Simulation summary

With LDA, we obtain for L12 Mn3Ge [Pm-3m] (uniaxial [001] strain of -2.4%) a density of states within about 0.2 eV of the Fermi energy of 1.554 states/eV per atom, an average Fermi velocity of 1.388 10⁵ m/s, a DOS spin polarization near E_F of -15.39 % and a maximum local spin moment of 2.203 μB. Experiment gives unstrained Mn3Ge (Pm-3m) an ordered moment of 0.87 μB (powder, for Mn, saturation magnetisation per Mn).
Calculations on tetragonal Cu2ScGaS4 [I-4] with PBEsol yield a Voigt–Reuss–Hill shear modulus of 19.99 GPa, a Hill Young's modulus E_H of 55.54 GPa, a stiffness matrix element C11 of 98.12 GPa, a stiffness matrix element C12 of 72.78 GPa and a stiffness matrix element C13 of 75.19 GPa.
Calculations on rhombohedral Cd3Zn2Se2Te3 [R3m] (under biaxial strain of +1.5% in the (0001) plane) with PBEsol yield a calculated band-gap energy of 0.37 eV.
Calculations on orthorhombic VWIr2 [Cmmm] with HSE06 yield a ΔH_f of -0.46 eV per atom.
Calculations on orthorhombic MgHg2SSe2 [Cmc21] with rev-vdW-DF2 yield a calculated direct band gap of 0.266 eV.
Calculations on cubic LiHfRhSn [F-43m] with vdW-DF3-opt1 yield a lowest q = 0 optical phonon frequency ν_opt (minus sign if imaginary) of 153.6 cm-1.
Calculations on tetragonal MnFe2Ni [I4/mmm] (under biaxial strain of +2% in the (001) plane) with PBEsol (remark: doubtful) yield a magnetic moment per atom of 0.51 μB per atom.
Calculations on tetragonal TiPt6Pd [P4/mmm] (under biaxial strain of +2% in the (001) plane) with LAK yield a calculated band-gap energy of 0.00 eV.